Computed values

At the PBE level, K2Li3GaO4 in P2_1/c (ε_biax = +0.8% in the (001) plane) shows a lattice parameter a of 5.637 Å, a length of lattice vector b of 8.980 Å, a lattice parameter c of 11.01 Å, a ρ of 2.985 g/cm3, a mean nearest-neighbour distance of 2.078 Å and a shortest K nearest-neighbour distance of 2.731 Å.

According to PBE+rVV10L, Hf3Zr3Al6C10 in P-3m1 has an average DOS within approximately ±0.4 eV of the Fermi level of 0.090 states/eV per atom.

According to AM05, Mn3ZnSSe3 in Pm (remark: doubtful: it includes the strain energy of another functional's geometry) has a formation energy from the elements of -0.32 eV/atom.

Measurements on NaNiO2 (C2/m) at ambient pressure find a volume of 9.98 Å³/atom (diffraction). According to MACE-MPA-0 (machine-learned potential), O3-NaNiO2 in R-3m (under 5 GPa) has an average volume per atom of 9.8 Å³/atom.

At the PBEsol level, Pt2Ni6GeSi7 in Pm (remark: doubtful: it includes the strain energy of another functional's geometry) shows a formation energy from the elements of -0.58 eV/atom.

At the LDA level, VO2(R) (ε_biax = -1.2% in the (110) plane) shows an average DOS within approximately ±0.2 eV of the Fermi level of 0.544 states/eV per atom, a spin polarization ratio near the Fermi energy of 62.77 % and a largest local magnetic moment (spin contribution) of 1.050 Bohr magnetons.

At the r2SCAN level, Ta2NbC3 in P-6m2 (-3% uniaxial strain parallel to [0001]) (remark: doubtful: the k-mesh, or the interpolation on it, may be too coarse) shows a strain energy Es of 23.35 meV atom⁻¹ and a tension-positive uniaxial stress of -21.08 GPa.

According to mBJ, Pb2P2S7 in C2 (+1% axial strain along [001] at fixed cross-section) has a directionally averaged hole effective mass (harmonic mean) of 1.504 m0.